Calculated properties

Cu₂HgCdS₄ (No. 156) by PET-OMat-S (machine-learned potential) → energy of formation -0.21 eV/atom
InTlCu₂Se₄ (No. 82), +2.4% uniaxial strain along [001], other dimensions held by GGA-PBE → computed band gap 0.00 eV
YAl4N5 (C2/m) by GGA-PBEsol → transverse speed of sound in a polycrystal 5.305 km/s, elastic Debye temperature 819.9 K
Al₃ScO₆ (No. 8), +2.4% biaxial strain in the (100) plane by r²SCAN → lattice constant a 11.92 Å, lattice constant b 3.089 Å, lattice constant c 5.893 Å, density 3.500 g/cm³, mean distance to the nearest neighbour 1.824 Å, shortest distance from Al to its first shell of neighbours 1.768 Å
ZnFe₂LiAs₂ (No. 51), +2% biaxial strain in the (001) plane by GGA-PBEsol → longest distance from As to its first shell of neighbours 2.832 Å, strain normal to the (001) plane -1.407 %
TlAuTe₂ (No. 119), -1.5% biaxial strain in the (001) plane by r²SCAN (remark: without LO-TO splitting) → top optical phonon 130 cm-1
NbMnP₂ (No. 164), at 4.5 GPa by GGA-PBE → volume 14.1 Å³/atom
SnZrSe₄ (No. 82), +3% biaxial strain in the (110) plane by SevenNet-0 (machine-learned potential) → volume 34.6 Å³/atom
Sn₄Ge₄Se₇Te (No. 6), +3% uniaxial strain along [100], other dimensions held by rVV10 → computed band gap 0.77 eV
NiFe₃B₄ (No. 31), +2.25% biaxial strain in the (100) plane, other dimensions held by GGA-PBEsol (remark: doubtful) → energy relative to the unstrained cell 15.76 meV/atom
Li₂SO₄ (No. 63) by revPBE (remark: doubtful: it includes the strain energy of another functional's geometry) → energy of formation -1.66 eV/atom; vs observed: Li2SO4 (A): formation enthalpy -342.8 kcal/mol (298 K)
2H-SiC, started as wurtzite by GGA-PBEsol → volume 10.4 Å³/atom; vs observed: volume 10.34 Å³/atom (diffraction)
CaLa2Zr (P-3m1) by GGA-PBE → volume 33.9 Å³/atom
SnSi3C4 (P3m1) by GGA-PBEsol → lattice constant a 3.199 Å, lattice constant c 10.54 Å, density 4.465 g/cm³, mean distance to the nearest neighbour 1.907 Å
GeSnO4 (Cmmm) by GGA-PBEsol → volume 10.8 Å³/atom
ordered Ta₀.₅Nb₀.₅Co₂ (No. 166), +4.5% biaxial strain in the (0001) plane, other dimensions held by AM05 → density of states within about 0.4 eV of the Fermi level 1.612 states/eV per atom, spin polarisation near the Fermi level -12.40 %, largest spin moment on one atom 0.647 μB
VLuAs₂Cl₂ (No. 6) by r2SCAN+rVV10 (remark: doubtful: it includes the strain energy of another functional's geometry) → energy of formation -1.09 eV/atom
Pd₄TiCaP₄ (No. 12) by GGA-PBE → volume 16.1 Å³/atom
α-quartz SiO₂ (No. 154), +1% biaxial strain in the (0001) plane by DFT-LDA → volume 12.0 Å³/atom; vs observed: unstrained SiO2 (P3121): volume 12.62 Å³/atom (diffraction)
La₂F₃Br₃ (No. 174) by WC → volume 21.4 Å³/atom
ordered WGe₀.₂Si₁.₈ (No. 42), -2.4% uniaxial strain along [010] by PET-MAD-S 1.6 (machine-learned potential) → volume 13.3 Å³/atom
alpha-AlNaO₂ by r2SCAN+D4 → volume 9.3 Å³/atom
GeSc₂S₄, free-standing 2D crystal by DFT-LDA → mean distance to the nearest neighbour 2.465 Å, lattice constant a 3.584 Å, mean distance from the Sc site to its 6 nearest neighbours 2.542 Å
SnHfS₂Se₂ (No. 156), -4.5% biaxial strain in the (0001) plane, other dimensions held by PBEsol0 → computed smallest direct gap 2.425 eV